Simulation summary

Ca2Al2(B2O5)(BO3)2 (P-1) by DD-r2SCANH -> calculated bandgap 9.05 eV
Tl₂SiCl₆ (#225) by DD-RSH-CAM with spin-orbit coupling -> calculated bandgap 4.86 eV
RbYCdO₃ (rubidium yttrium cadmium oxide) (#63) by HSE -> calculated bandgap 3.47 eV
Na2AgBi (Cmcm) by HSE -> calculated bandgap 0.81 eV
TiBAsO₆ (#2) by HSE -> calculated bandgap 5.13 eV
yttrium monocarbide (YC) (#225) by r²SCAN -> calculated bandgap 0.00 eV
Sr4ThRu3O12 (P21/c) by r²SCAN -> calculated bandgap 0.16 eV
cubic cesium zirconium iodide by HSE -> calculated bandgap 2.59 eV
ReMnGe₃ (rhenium manganese germanide) (#116) by r²SCAN -> calculated bandgap 0.00 eV
sodium bismuth sulfide (NaBiS₂) (#141) by HSE -> calculated bandgap 1.21 eV; vs experiment: NaBiS2 (alloy, Fm-3m): band gap 1.4 eV (nanostructure, optical absorption)
vanadium dioxide(M1) by r2SCANh -> calculated bandgap 1.68 eV; vs experiment: band gap 0.6 eV (298 K)
Eu₃BiN (europium bismuth nitride) (#221) by r²SCAN -> calculated bandgap 0.00 eV